Simulation summary

PBE run on (11-20)-oriented Pb4GeSeTe4 surface (space group No. 160), 6.6-Å-thick slab finished: ionization energy = 4.55 eV
r²SCAN run on (100)-oriented Cd3SeS2 surface (space group No. 44), 10.4-Å-thick slab finished: mean nearest-neighbour (NN) spacing = 2.521 Å, film thickness (nucleus to nucleus) = 8.956 Å, min. internuclear distance = 2.459 Å
r²SCAN run on FePtPd2Ni4 (space group P4mm), Al substituting for Pt, 1 in 4 finished: length of lattice vector a = 3.723 Å, unit cell dimension c = 7.184 Å, mean dopant–neighbour distance over the 12 closest atoms = 2.609 Å, ΔV_atom/V_atom = -0.747 %
r²SCAN run on Hf2TiCN2 (space group No. 156), boron atom occupying a carbon lattice site (B_{C}), sublattice concentration 1/4 finished: length of lattice vector a = 3.186 Å, unit cell dimension c = 7.718 Å, mean dopant–neighbour distance over the 6 closest atoms = 2.232 Å, ΔV_atom/V_atom = 0.981 %
PET-OMat-S (machine-learned potential) run on Pt2In3Al (space group No. 65) finished: cell volume per atom = 21.3 Å³/atom
LDA run on PtSn4 (space group No. 68) finished: cell volume per atom = 22.9 Å³/atom [expt.: volume = 23.39 Å³/atom (diffraction)]
r2SCAN+SOC run on CaCuO2 (space group No. 123), indium atom occupying a copper lattice site (In_{Cu}), sublattice concentration 1/8 (remark: doubtful: it includes the strain energy of another functional's geometry) finished: substitutional energy = -0.37 eV
revPBE run on diaspore (HAlO2) (space group No. 62) finished: computed E_gap = 6.17 eV
PBE run on Ru2Sb2TeS (space group No. 4) finished: computed E_gap = 0.70 eV
LDA run on BeSnAs2 (space group R3m), (11-20) surface, 6.0 Å film finished: work function φ = 5.45 eV
PBE run on (010)-oriented SrCaSi surface (space group No. 62), 4.9-Å-thick slab (remark: doubtful: it includes the strain energy of another functional's geometry) finished: surface energy σ = 0.53 J m-2
MACE-MPA-0 (machine-learned potential) run on InGa2Sb3 (space group No. 119), neutral antimony vacancy (V_{Sb}) (next to 4 Ga), 30-atom supercell, elemental reference states (remark: doubtful) finished: formation energy = 2.53 eV
LDA run on CdMg2ZnO4 (space group No. 38), aluminum atom occupying a zinc lattice site (Al_{Zn}), sublattice concentration 1/4 (remark: doubtful: it includes the strain energy of another functional's geometry) finished: substitutional energy = -3.17 eV
MACE-MPA-0 (machine-learned potential) run on IrCoAl2 (space group P4/mmm) finished: cell volume per atom = 12.7 Å³/atom
rev-vdW-DF2 run on ZrPtS2Se2 (space group No. 156), yttrium atom occupying a zirconium lattice site (Y_{Zr}), sublattice concentration 1/4 finished: length of lattice vector a = 3.718 Å, unit cell dimension c = 10.81 Å, mean dopant–neighbour distance over the 6 closest atoms = 2.731 Å, ΔV_atom/V_atom = -0.890 %
PBE run on (010)-oriented Ga2AlN3 surface (space group No. 44), 18.9-Å-thick slab finished: ionization energy = 5.85 eV
PBEsol+D3(BJ) run on InGaAl3N5 (space group R3m), Pb substituting for In, 1 in 4 (remark: doubtful: the moment doesn't fit the electron count, so bands are partly filled on this k-mesh) finished: net spin magnetisation per cell = 0.875 Bohr magnetons, highest spin magnetic moment among all atomic sites = 0.263 Bohr magnetons
PBEsol run on (010)-oriented TiPtSi2 surface (space group No. 11), 5.6-Å-thick slab finished: electronic density of states near the Fermi level (within about 0.2 eV) = 0.728 states/eV per atom
LDA run on Ni3In2Bi2 (space group C2/m), (001) surface, 15.4 Å film (remark: doubtful: it includes the strain energy of another functional's geometry) finished: surface energy σ = 0.80 J m-2
PBEsol run on (10-10)-oriented wurtzite zinc monoxide surface (space group No. 186), 5.6-Å-thick slab finished: CBM depth below vacuum = 4.61 eV [expt.: electron affinity = 4.6 eV (single crystal, (10-10) face, sputtered and annealed, extrapolated to time zero after annealing, ARUPS)]
PBEsol run on RuAsP (space group Pmn21), neutral As-on-Ru antisite, 24-atom cell finished: mean outward displacement of first-shell atoms from the defect site = 0.108 Å, maximum host-atom displacement = 0.262 Å
LAK run on CsBiRe2O8 (space group No. 164) finished: electronic density of states near the Fermi level (within about 0.4 eV) = 0.479 states/eV per atom
LDA run on (100)-oriented Nb2MoN3 surface (space group No. 63), 8.8-Å-thick slab finished: computed E_gap = 0.00 eV
PBEsol run on (11-20)-oriented wurtzite gallium monoarsenide surface, 4.0-Å-thick slab finished: mean nearest-neighbour (NN) spacing = 2.408 Å, film thickness (nucleus to nucleus) = 2.478 Å, min. internuclear distance = 2.408 Å
PET-MAD-S 1.6 (machine-learned potential) run on Mo7W (space group No. 229), tantalum atom occupying a tungsten lattice site (Ta_{W}), sublattice concentration 1/4 finished: substitutional energy = -0.50 eV
PET-OMat-S (machine-learned potential) run on lanthanum nickel borocarbide (LaNi2B2C) (space group No. 139), neutral boron vacancy (V_{B}), 30-atom supercell, elemental reference states finished: formation energy = 2.78 eV
PBEsol run on (100)-oriented IrCuAl4 surface (space group No. 97), 6.0-Å-thick slab finished: surface energy σ = 1.74 J m-2
r²SCAN run on TiNbB2 (space group Amm2), (010) surface, 4.9 Å film finished: surface energy σ = 3.75 J m-2
PBE run on (010)-oriented Ti2SiGe surface (space group No. 12), 7.3-Å-thick slab finished: surface energy σ = 1.60 J m-2
PBEsol run on (111)-oriented RhAl3 surface (space group No. 221), 17.7-Å-thick slab finished: work function φ = 4.33 eV
PBE run on In4Sb3As (space group No. 215), neutral interstitial arsenic (As_{i}), supercell of 32 atoms finished: maximum host-atom displacement = 1.353 Å
HSE06@PBE run on (0001)-oriented beta-trigermanium tetranitride surface (space group No. 176), 4.6-Å-thick slab finished: computed E_gap = 1.55 eV